Within DFT-HSE06, H<sub>2</sub>CdO<sub>2</sub> in Cm, No. 8 (+1% (001) biaxial strain) is found to have a calculated smallest direct gap of 3.541 eV.
Cd2Mg2S3Se in Amm2 was studied in PET-MAD-S 1.6 (machine-learned potential), where its volume equals 24.8 Å³ per atom.
Within PET-OMat-S (machine-learned potential), Zn<sub>2</sub>AuSrGe in I4mm, No. 107 is found to have a shear modulus (Hill average) of 21.52 GPa, a Young's modulus (Hill average) of 57.59 GPa, an elastic constant C11 of 94.46 GPa, an elastic constant C12 of 26.10 GPa, an elastic constant C13 of 52.46 GPa and an elastic constant C33 of 85.28 GPa.
MnCs<sub>2</sub>F<sub>2</sub>Cl<sub>4</sub> in I4/mmm, No. 139 was studied in WC (remark: doubtful), where its hole mass (harmonic mean over directions) equals 1.503 m_e.
Within DFT-PBEsol, HgCd<sub>2</sub>MgS<sub>4</sub> in P3m1, No. 156 is found to have a hole mass (harmonic mean over directions) of 0.289 m_e, a shear modulus (Hill average) of 16.89 GPa, a Young's modulus (Hill average) of 46.31 GPa, an elastic constant C11 of 84.16 GPa and an elastic constant C12 of 51.67 GPa.
C3Si7 in I-4m2 was studied in GFN1-xTB (tight binding) (remark: without LO-TO splitting), where its highest zone-center phonon frequency equals 727 cm⁻¹.
Within optPBE-vdW, InCa<sub>2</sub>SbO<sub>6</sub> in C2/m, No. 12 (+0.8% (100) biaxial strain) is found to have an energy relative to the unstrained cell of 1.274 meV/atom and a mean in-plane stress, positive in tension of 2.134 GPa.
BaMgSn2Te4 in P2/m was studied in HISS+SOC, where its calculated smallest direct gap equals 0.624 eV.
Within HSE06+D3(BJ), C<sub>5</sub>P<sub>4</sub> in R3c, No. 161 (under 1.5 GPa pressure) is found to have a calculated band gap of 2.90 eV.
AgLi<sub>4</sub>Cl<sub>5</sub> in R3m, No. 160 (fixed Li<sub>4</sub>AgBr<sub>5</sub> cell) was studied in DFT-HSE06, where its calculated band gap equals 4.11 eV.
Measurements on CuAlS2 (I-42d) find a volume of 18.57 Å³/atom (diffraction). chalcopyrite copper aluminium disulphide was studied in DFT-PBEsol, where its volume equals 18.0 Å³ per atom.
Within DFT-PBEsol, InGeGaTe<sub>3</sub> in I4mm, No. 107 is found to have a bulk modulus of 42 GPa.